First-principles data

[SevenNet-0 (machine-learned potential)] NiAgIr2 (P4mm): elastic constant C44 = 77.35 GPa, Poisson's ratio (Hill average) = 0.353, longitudinal speed of sound in a polycrystal = 4.100 km/s, transverse speed of sound in a polycrystal = 1.952 km/s, elastic Debye temperature = 269.4 K
[r2SCAN] spinel Y2CdS4 (Fd-3m), +3% biaxial strain in the (001) plane, other dimensions held (remark: without LO-TO splitting): highest zone-center phonon = 307 cm-1
[SevenNet-l3i5 (machine-learned potential)] Fe2Co3Pt3 (P-4m2): volume = 13 Å³/atom
[PBEsol] LiFeP (P4/nmm, tetragonal): lattice constant a = 3.660 Å, density = 3.962 g/cm³, mean distance to the nearest neighbour = 2.338 Å, shortest distance from Fe to its first shell of neighbours = 2.200 Å, longest distance from Fe to its first shell of neighbours = 2.200 Å [measured: a = 3.694, c = 6.045 Å (tetragonal Cu2Sb type, powder X-ray diffraction)]
[WC] KNbO3 (P4mm, tetragonal): computed band gap = 1.5 eV
[LDA] ordered Hg0.5Zn0.5S (P3m1, trigonal), at 8 GPa: volume = 20 Å³/atom
[PBE0] YScN2 (P4/mmm, tetragonal), +1.6% uniaxial strain along [110], other dimensions held: computed smallest direct gap = 1.708 eV
[LDA] Zr4Al3C6 (P6_3/mmc, hexagonal), +3% uniaxial strain along [0001], other dimensions held: computed band gap = 0.0 eV
[WC+SOC] Bi (Pm-3m), at 10 GPa: computed band gap = 0.0 eV [measured: Bi (phase not stated): band gap = 0.8 eV (monolayer, planar honeycomb bonded to SiC(0001), topologically nontrivial gap)]
[PBE] ordered SrZr0.5Ti0.5O3 (Pmm2, orthorhombic): computed band gap = 2.6 eV
[PBEsol] Ta3CrSe8, atomically thin sheet (remark: doubtful: it includes the strain energy of another functional's geometry): formation energy = -0.7 eV/atom
[PET-OMat-S (machine-learned potential)] InGaAl4Sb6 (P3m1, trigonal), +0.8% biaxial strain in the (0001) plane: volume = 32 Å³/atom
[PBE] WZrN2 (Pmma): volume = 11 Å³/atom
[PBE] GeSi13 (R3m, rhombohedral), -3% uniaxial strain along [1-100], other dimensions held: mean distance to the nearest neighbour = 2.335 Å, shortest distance from Ge to its first shell of neighbours = 2.353 Å, longest distance from Ge to its first shell of neighbours = 2.407 Å
[r2SCAN+SOC] hcp Cd: density of states within about 0.2 eV of the Fermi level = 0.202 states/eV per atom, mean Fermi velocity = 14.94 10⁵ m/s
[PET-OMat-S (machine-learned potential)] PtFeNi2 (R3m): volume = 13 Å³/atom
[LDA] MoVS2Se2 (P-6m2), +1.5% biaxial strain in the (0001) plane: magnetic moment = 0.0 μB/atom
[r2SCAN+SOC] MoReS4, atomically thin sheet, +3% biaxial strain in its plane: work function = 4.5 eV
[PET-OMat-S (machine-learned potential)] B2NP (Pmm2, orthorhombic) (remark: doubtful: it includes the strain energy of another functional's geometry): formation energy = -0.3 eV/atom
[PBE] Cr2MoN3 (P-62m), P-62m order with 50% unlike pairs: lattice constant a = 4.769 Å, lattice constant c = 2.687 Å, density = 7.590 g/cm³, mean distance to the nearest neighbour = 2.071 Å
[LDA] La2GaBO6 (Fm-3m, cubic): electron effective mass = 0.42 m_e
[PBE] Ag2NiSn (Pmm2, orthorhombic): volume = 17 Å³/atom
[PBEsol] 2H-CuAlO2 (P6_3/mmc, hexagonal): volume = 10 Å³/atom [measured: volume = 9.99 Å³/atom (diffraction)]
[PBE0@PBE] ordered GeS0.25Se0.5Te0.25 (Pm, monoclinic), -3% uniaxial strain along [010]: computed band gap = 1.5 eV
[PBE] rutile SnO2, -1.5% biaxial strain in the (001) plane: lattice constant a = 4.748 Å, lattice constant c = 3.272 Å, density = 6.785 g/cm³, mean distance to the nearest neighbour = 2.059 Å, shortest distance from O to its first shell of neighbours = 2.059 Å, longest distance from O to its first shell of neighbours = 2.088 Å [measured: unstrained SnO2 (cassiterite, P42/mnm): density = 6.99 g/cm³ (gem-quality mineral); unstrained SnO2 (tetragonal, P42/mnm): a = 4.747, c = 3.191 Å]
[HSEsol] La3YO6 (P3m1, trigonal), +1% biaxial strain in the (0001) plane, other dimensions held: computed smallest direct gap = 5.417 eV
[HSEsol] cubic perovskite BaZrO3, +2.25% shear strain between [001] and [110]: computed smallest direct gap = 4.745 eV [measured: unstrained BaZrO3 (cubic perovskite, Pm-3m): smallest direct gap = 4.89 eV (UV-visible transmittance)]
[r2SCAN] MgAl2N2F2 (F-43m, cubic): volume = 11 Å³/atom
[PET-OMat-S (machine-learned potential)] MgCo6Si6 (P6/mmm, hexagonal) (remark: without LO-TO splitting): highest zone-center phonon = 503 cm-1
[MACE-MPA-0 (machine-learned potential)] Mg7Nb (Fm-3m, cubic): volume = 21 Å³/atom
[PBEsol] rock-salt CdTe (Fm-3m): density = 7.386 g/cm³, mean distance to the nearest neighbour = 2.999 Å, lattice constant a = 5.999 Å, mean distance from the Cd site to its 6 nearest neighbours = 2.999 Å [measured: CdTe (F-43m): density = 5.86 g/cm³ (300 K)]
[PBEsol] Co5AuSn2 (Amm2, orthorhombic): volume = 13 Å³/atom